First-principles data

r²SCAN gives the yttrium zirconium nitride YZr3N in Pmn21, #31 a mean atomic volume of 20.9 Å³/atom. r2SCAN+rVV10 gives CaMgAl intermetallic in Imma, #74 a density ρ of 2.10 g cm⁻³, an energy relative to competing phases of 35 meV atom⁻¹, an E_coh per atom of 2.81 eV atom⁻¹ and a density of states at the Fermi level of 0.55 per eV per atom. r²SCAN gives the silicon interstitial in platinum telluride Pt2Te in P63/mmc, #194 a binding energy of a single interstitial Si atom of 0.75 eV, an effective volume of one added silicon atom of 17.0 Å^3 and a change in the cell's net magnetic moment due to a single silicon interstitial of 0.00 μ_B. r²SCAN gives Hf6Os7Al16 intermetallic in Fm-3m, #225 a bulk elastic modulus of 176 GPa. r²SCAN gives WRu2 intermetallic in Cmcm, #63 a shear modulus G of 146 GPa and a Young's modulus of 380 GPa. r2SCAN+rVV10 predicts that zinc-blende CdTe in F-43m has a density ρ of 5.75 g cm⁻³, an energy relative to competing phases of -287 meV atom⁻¹ and an E_coh per atom of 2.43 eV atom⁻¹. Measurements on it find a density of 5.86 g/cm³ (cubic) and a cohesive energy of 96 kcal/mol (four-coordinate structure). r²SCAN predicts that the neodymium cobalt boride Nd3Co13B2 in P6/mmm, #191 has a mean atomic volume of 13.3 Å³/atom. Measurements on it find a volume of 13.35 Å³/atom (diffraction). HSE06 predicts that Bi2GaO5 in Cc has a net magnetization of 0.00 μB/atom. r²SCAN gives the (151) surface of Ta2Be3 in Cmcm a vacuum work function of 4.52 eV. r2SCAN+rVV10 predicts that In3Te2Se in I4/mmm has a density ρ of 6.68 g cm⁻³, an energy relative to competing phases of 76 meV atom⁻¹, an E_coh per atom of 3.04 eV atom⁻¹ and a density of states at the Fermi level of 0.47 per eV per atom. RPBE gives In5Sn2Bi5 intermetallic in C2/m, #12 (remark: relaxed again to a volume 9% larger than its try's) a RPBE adsorption energy of CO of 0.00 eV, a RPBE adsorption energy of COOH of 0.32 eV and a RPBE adsorption energy difference (CO minus COOH) of -0.32 eV. HSEsol predicts that the barium nickel oxide Ba3NiO4 in R-3c, #167 has a theoretical minimum direct band gap of 3.54 eV, a density ρ of 6.24 g cm⁻³ and an energy relative to competing phases of 22 meV atom⁻¹. PBEsol predicts that a (210)-oriented surface of zirconium cobalt phosphide ZrCoP in Pnma, #62 (no spin) has a vacuum work function of 4.02 eV. r²SCAN gives the (11-22) surface of SrGa2 in P6/mmm a surface formation energy of 0.93 J/m². r2SCAN, against HSE06's band edges predicts that substitutional copper on the strontium site in strontium gallium oxide Sr3Ga2O6 in I4/mmm, #139 has a donor level below the CBM of 1.66 eV, an acceptor level position above Ev of 2.45 eV and a distance of the deepest charge transition level from the closer band edge of 1.19 eV. r²SCAN predicts that a (110)-oriented surface of OsAl intermetallic in Pm-3m, #221 has a vacuum work function of 4.90 eV.